[DFT-PBEsol] C2 Si2 V1 W3 (P3m1, #156): volume = 12.3 Å³ per atom
[DFT-PBEsol] In1 Pd1 (R-3m, #166): volume = 17.7 Å³ per atom
[rVV10] Ge1 S4 Sb1 Sc1 (R3m, #160): volume = 23.0 Å³ per atom
[DFT-PBEsol] Cs2PdTe2 (Immm): volume = 37.0 Å³ per atom
[Stillinger-Weber (force field)] HgZn4STe4 (R3m), -0.5% uniaxial strain along [1-100]: volume = 27.3 Å³ per atom
[r2SCAN+SOC] Mg2 N1 Sb1 (R-3m, #166): volume = 16.7 Å³ per atom
[DFT-HSE06] Al3 Ni1 Ru2 (P4/mmm, #123): volume = 12.8 Å³ per atom
[DFT-r2SCAN] BaSr5SSe3Te2 (Cm), -1.6% uniaxial strain along [100]: volume = 33.1 Å³ per atom
[DFT (LDA)] InOCl (Pmmn): volume = 18.6 Å³ per atom
[r2SCAN+D3(BJ)] Bi2Sb2S2Te3Se (Cm): volume = 30.0 Å³ per atom
[WC] Pd2 Sn3 (P-3m1, #164): volume = 21.1 Å³ per atom
[r2SCAN+D3(BJ)-ATM] ZrTiC2 (P4/mmm): volume = 11.6 Å³ per atom
[DFT-PBEsol] Cu3 La2 Ni1 (Pmm2, #25): volume = 19.4 Å³ per atom
[WC] cesium borohydride (CsBH4) (F-43m, #216): volume = 15.5 Å³ per atom
[DFT (LDA)] zircon-type ZrSiO4: volume = 10.7 Å³ per atom [observed: volume 10.99 Å³/atom (diffraction)]
[TM] Ti2ZnN MAX phase, +2% biaxial strain parallel to (0001): volume = 13.3 Å³ per atom
[AM05] C1 Cd1 Y3 (Pm-3m, #221): volume = 23.1 Å³ per atom
[MACE-MPA-0 (machine-learned potential)] Mg2 Pb1 Se1 Te2 (Cm, #8): volume = 35.7 Å³ per atom
[DFT-PBEsol] hafnium disulfide (HfS2) (Fd-3m, #227): volume = 22.0 Å³ per atom
[DFT-PBEsol] Ir2 La2 Zn1 (Immm, #71): volume = 21.3 Å³ per atom
[HSE12] Al1 Ga1 La1 Y1 (F-43m, #216): volume = 25.1 Å³ per atom
[DFT-HSE06] Mg6S2Te3Se (Cm): volume = 28.5 Å³ per atom
[rVV10] Se4 Sn2 Te2 Ti1 (C2/m, #12), 1.5 GPa: volume = 27.3 Å³ per atom
[GFN1-xTB (tight binding)] β-gallium nitride, -1.2% biaxial strain parallel to (110): volume = 12.7 Å³ per atom [observed: unstrained GaN (P63mc): volume 11.52 Å³/atom (diffraction)]
[DFT-PBEsol] ordered ZnS0.5Se0.25Te0.25 (P4mm, #99): volume = 19.4 Å³ per atom
[DFT-HSE06] MgHg2ZnTe4 (P3m1): volume = 33.4 Å³ per atom
[HISS] Ga3AlN3As (Cm): volume = 13.2 Å³ per atom
[GFN1-xTB (tight binding)] Bi1 Ga4 P3 (P-43m, #215): volume = 25.8 Å³ per atom
[SCAN] La1 Si2 Y1 (Amm2, #38): volume = 23.7 Å³ per atom
[DFT (LDA)] ordered K0.5Na0.5CaFBr2 (Amm2, #38): volume = 25.5 Å³ per atom
[DFT-HSE06] ordered In0.4Ga0.4Al0.2As (I-4m2, #119): volume = 25.0 Å³ per atom
[SOGGA11] layered lithium chromium oxide (R-3m, #166): volume = 8.6 Å³ per atom [observed: volume 8.76 Å³/atom (diffraction)]